HSE06 gives Rb₂LiInI₆ in Fm3̄m a computed band gap Eg of 1.3 eV.
HSE06 gives BaPaTaO₆ in P6̄c2 a computed band gap Eg of 5.3 eV.
HSE06 gives trifluorophosphine oxide (POF₃) in P3̄m1 a computed band gap Eg of 8.0 eV.
DD-r²SCANH gives Mg2B2O5 in P-1 a computed band gap Eg of 9.5 eV.
HSE06 gives Rb₂PdI₅Br in P42₁2 a computed band gap Eg of 0.7 eV.
r²SCANh gives KLaAlF₇ in P2₁2₁2₁ a computed band gap Eg of 8.8 eV.
r²SCAN gives Mn₃Ni₂Al in Cmmm a computed band gap Eg of 0.0 eV.
HSEsol predicts that cesium hexafluorostannate(IV) (Cs₂SnF₆) in P3̄m1 has a computed band gap Eg of 8.1 eV.
r²SCAN+rVV10 predicts that Li₃PdSi in P2₁3 has a computed band gap Eg of 0.0 eV.
r²SCAN+rVV10 gives Ba₅O₃I₄ in Imm2 a computed band gap Eg of 2.8 eV.
DD-r²SCANH with spin-orbit coupling gives ordered Mg₀.₇₅Cd₀.₂₅S in Pmn2₁ a computed band gap Eg of 4.8 eV.
PBE predicts that Hf₂BN in Cmcm has a computed band gap Eg of 0.0 eV.
DD-r²SCANH with spin-orbit coupling predicts that barium hydride nitride (Ba₂NH) in R3̄m has a computed band gap Eg of 2.3 eV.
an optimally tuned hybrid with spin-orbit coupling gives rubidium fluoroborate (RbBF₄) in I4₁/amd a computed band gap Eg of 14.2 eV.
r²SCAN+rVV10 predicts that SrPt₂Sb₂ in P4/nmm has a computed band gap Eg of 0.0 eV. Experimentally, SrPt2Sb2 (phase not stated) has a band gap of 0 eV (a metal, no gap).
r²SCANh gives SrMg₂P₂ in P3̄m1 a computed band gap Eg of 2.3 eV.
HSE06 gives K₃OCl in R3̄ a computed band gap Eg of 2.4 eV.
r²SCAN gives Ni₇B₃ in P6₃mc a computed band gap Eg of 0.0 eV.
HSE06 predicts that Tl₂HfI₆ in P4/mnc has a computed band gap Eg of 2.9 eV.
HSE06 gives Tl₃SbS₃ in R3m a computed band gap Eg of 1.9 eV. Experimentally, it has a band gap of 1.48 eV (direct).
r²SCAN+rVV10 gives CaEuO₂ in R3̄m a computed band gap Eg of 0.0 eV.
r²SCAN predicts that blossite (copper divanadate) has a computed band gap Eg of 1.4 eV. When it is measured, the band gap is 2.13 eV (powder, diffuse reflectance).
HSE06 predicts that TiBeSi in P6₃/mmc has a computed band gap Eg of 0.0 eV.
r²SCAN gives Zr2Mo3Ir in P63/mmc a computed band gap Eg of 0.0 eV.